First-principles data

Fe2PbO4 (space group Fd-3m) by DFT-r2SCAN (remark: not the ground state) -> lowest zone-center optical phonon frequency (negative if imaginary) 95.78 cm⁻¹
CdPdNiIn (space group #216), at the lattice parameters of MgPdNiIn by DFT-r2SCAN -> average DOS within approximately ±0.2 eV of the Fermi level 0.432 states/eV per atom, average band velocity magnitude at EF 8.292 10⁵ m/s, largest local magnetic moment (spin contribution) 0.000 μB, intraband plasma frequency ωp (isotropic average) 7.313 eV, orientationally averaged ρλ figure of merit 8.056 10⁻¹⁶ Ω m²
Cs2Pb2I4ClBr (space group #38) by DFT-r2SCAN -> direction-averaged optical dielectric constant 4.660, long-wavelength index of refraction (isotropic average) 2.159
KLiO (space group #216) by HISS (remark: doubtful) -> mh* (harmonic average over directions) 3.972 m₀
ZnGaSnSb3 (space group #44) by DFT (LDA) (remark: doubtful) -> average DOS within approximately ±0.4 eV of the Fermi level 0.121 states/eV per atom
Cd3ZnSe4 (space group #121) by r²SCAN0 -> V/N 26.9 A^3/atom
FeB2O4 (space group #15) by DFT-PBEsol (remark: not the ground state; without LO-TO splitting) -> highest Γ-point phonon frequency 1104 cm⁻¹
Mn2NiPt9 (space group #164), +0.8% (0001) biaxial strain by PET-OMat-S (machine-learned potential) -> V/N 15.1 A^3/atom
WTaRuNi (space group Pmmm) by DFT-r2SCAN -> density ρ 15.18 g/cm^3, average nearest-neighbour interatomic distance 2.698 angstrom, unit-cell parameter a 3.787 angstrom, unit-cell edge length b 3.844 angstrom, unit-cell parameter c 3.943 angstrom, mean distance between the tantalum site and the 12 closest atoms 2.728 angstrom
Mg2WRh3 (space group #123) by DFT-PBEsol -> calculated bandgap energy 0.00 eV
LaTi2Zn (space group #123), at the lattice parameters of LaSc2Zn by DFT-r2SCAN -> average band velocity magnitude at EF 1.802 10⁵ m/s, intraband plasma frequency ωp (isotropic average) 2.642 eV, basal-plane Drude plasma energy ħω_p 2.554 eV, free-carrier plasma energy in the c direction 2.809 eV, orientationally averaged ρλ figure of merit 17.32 10⁻¹⁶ Ω m², basal-plane ρλ 18.38 10⁻¹⁶ Ω m²
InAlO3 (space group #160) by DFT-PBEsol -> ΔEf -2.37 eV per atom
SrAl2H2 (space group P-3m1) by DFT (LDA) -> ΔEf -0.43 eV per atom
rhombohedral graphite (carbon) by GFN1-xTB (tight binding) -> V/N 8.5 A^3/atom [lab value: volume 8.74 Å³/atom (diffraction)]
CaAgSeCl (space group #166) by HSE06+D3 -> calculated bandgap energy 2.63 eV
fluorite calcium fluoride, +0.75% strain applied along the [110] axis by DFT-r2SCAN -> V/N 13.4 A^3/atom [lab value: unstrained CaF2 (Fm-3m): volume 13.58 Å³/atom (diffraction)]
ZnIr2Se4 (space group #227) by DFT-PBEsol -> ΔEf -0.36 eV per atom
Zn2Sb2O7 (space group C2/c) by DFT-r2SCAN -> lowest zone-center optical phonon frequency (negative if imaginary) 39.58 cm⁻¹, direction-averaged optical dielectric constant 3.607, long-wavelength index of refraction (isotropic average) 1.899
CsCdAs (space group P4/nmm) by DFT-HSE06 -> calculated direct band gap 0.905 eV
GaB2NP2 (space group P3m1) by DFT-HSE06 -> calculated direct band gap 1.987 eV
RbAgH2Cl4 (space group #23) by MACE-MPA-0 (machine-learned potential) -> V/N 26.0 A^3/atom
CrBiO4 (space group #15) by DFT-PBEsol (remark: doubtful: it relaxed to a cell whose proportions differ from the given one's by over 8%) -> polycrystalline P-wave velocity 5.112 km s⁻¹, transverse elastic wave velocity in the polycrystal 2.410 km s⁻¹, Debye temperature from elastic wave velocities 348.1 K
V2GaC (space group #194), +1.2% strain applied along the [11-20] axis by DFT-HSE06 -> V/N 11.7 A^3/atom
MgAu2Sn (space group #123) by HISS -> calculated bandgap energy 0.00 eV